Simulation summary

| crystal | symmetry | case | experiment | method | result |
|---|---|---|---|---|---|
| SnIrCuSe4 | Imma | - | - | MACE-MPA-0 (machine-learned potential) | G_Hill 27.06 GPa; modulus of elasticity (Hill average) 71.44 GPa; ν_VRH 0.320; polycrystalline longitudinal sound velocity 3.723 km/s; shear sound speed (polycrystalline) 1.915 km/s; θD from elastic constants 227.2 K |
| Hg7O3Cl2 | Pbcm | - | - | CHGNet 0.3.0 (machine-learned potential) | wavenumber of the lowest-lying optical phonon at the Brillouin zone centre (negative if imaginary) -28.86 1/cm |
| beta-InSe | P63/mmc | started as P63/mmc | - | rVV10 | elastic stiffness constant C44 7.54 GPa; ν_VRH 0.299 |
| FeSn2Te2F2 | P-4m2 | - | - | PBEsol+DMFT | largest persistent d-electron local moment in the paramagnet 3.702 μ_B; instantaneous d-shell moment (maximum over sites) 3.768 μ_B |
| In2Si2O7 | Fd-3m | at 5 GPa | - | HSE06 | calculated minimum direct band gap 4.471 eV |
| SnZr2SrBa2O9 | P-3m1 | - | - | PBEsol | volume 14.2 A^3/atom |
| Sn9Si2C | P3m1 | -2.4% uniaxial strain along [1-100] | - | MS-B86bl | density of states N(E) averaged over approximately EF ± 0.4 eV 0.204 states/eV per atom |
| MgPb5Se3Te3 | P3m1 | -3% biaxial strain in the (11-20) plane | - | r²SCAN | strain-induced change in total energy 14.69 meV atom⁻¹; mean in-plane stress σ∥ (positive = tensile) -2.695 GPa |
| Co2Si-type Sr2Ge | - | - | - | PBEsol | calculated minimum direct band gap 0.295 eV |
| CrMnCa2F10 | P-1 | at 6 GPa | - | r²SCAN | maximum spin magnetic moment on a single atom 3.686 μ_B |
| SnCuNi2 | P4/mmm | on the lattice of Pd2CuSn | - | OFR2 | net magnetization 0.00 μ_B/atom |
| C50H56F4N4O2 | P-1 | - | - | PBEsol+D3(BJ) | hole effective mass (harmonic mean over directions) 2.581 m_0 |
| TiCdRb2O4 | I-4 | - | - | AM05 | formation energy per atom -2.13 eV/atom |
| SnPbS2 | Amm2 | +0.5% biaxial strain in the (001) plane | - | HSE06 | calculated minimum direct band gap 1.328 eV |
| FeSi2 | Cmce | - | hole mass = 0.9 m_e (multi-band fit to Udono's measured conductivity) | mTASK | hole effective mass (harmonic mean over directions) 0.271 m_0 |
| Co7Ni3 | C2/m | on the lattice of Ni3Cu7 | - | PBEsol | density of states N(E) averaged over approximately EF ± 0.2 eV 1.127 states/eV per atom; spin polarization P close to the Fermi level -73.03 %; maximum spin magnetic moment on a single atom 1.708 μ_B |